{"compound": "HfTa", "space_group": "R-3m, No. 166", "method": "MACE-MPA-0 (machine-learned potential)", "volume [Å3/atom]": 20.2}
{"compound": "cassiterite (tin dioxide)", "method": "PBE+D3(BJ)", "volume [Å3/atom]": 12.4, "experiment": "volume = 11.91 Å³/atom (diffraction)"}
{"compound": "aluminum selenide", "space_group": "R-3c, No. 167", "method": "CHGNet 0.3.0 (machine-learned potential)", "volume [Å3/atom]": 21.3, "experiment": "Al2Se3 (Cc): volume = 24.63 Å³/atom (diffraction)"}
{"compound": "Ru2Co3Ni3", "space_group": "P4mm", "method": "MACE-MPA-0 (machine-learned potential)", "volume [Å3/atom]": 11.7}
{"compound": "YInAl2N4", "space_group": "P2/m, No. 10", "method": "SevenNet-l3i5 (machine-learned potential)", "volume [Å3/atom]": 11.1}
{"compound": "WMoO6", "space_group": "P4mm, No. 99", "system": "under an applied pressure of 6 GPa", "method": "GGA-PBE", "volume [Å3/atom]": 13.8}
{"compound": "MgHfZr2", "space_group": "Pmm2, No. 25", "system": "under an applied pressure of 8 GPa", "method": "GGA-PBEsol", "volume [Å3/atom]": 20.1}
{"compound": "silicon carbide", "space_group": "P6_3/mmc, No. 194", "method": "GFN1-xTB (tight binding)", "volume [Å3/atom]": 9.6, "experiment": "SiC (R3m): volume = 10.33 Å³/atom (diffraction)"}